Computed values

With GGA-PBEsol, we obtain for tetragonal Nb₇Cu (space group P4/mmm, tetragonal) an average volume per atom of 17 A^3/atom. Calculations on orthorhombic MgBe₄S₂Se₃ (space group Imm2, orthorhombic) with r²SCAN yield an average volume per atom of 18 A^3/atom. Calculations on tetragonal SrSO₄ (space group I4₁/amd, tetragonal) with SG4 yield an average volume per atom of 14 A^3/atom. In the lab, SrSO4 (Pnma) shows a volume of 12.79 Å³/atom (diffraction). With HSE, we obtain for orthorhombic ordered PbGe₀.₅Sn₀.₅ (space group Pmm2, orthorhombic) (at p = 3 GPa) an average volume per atom of 33 A^3/atom.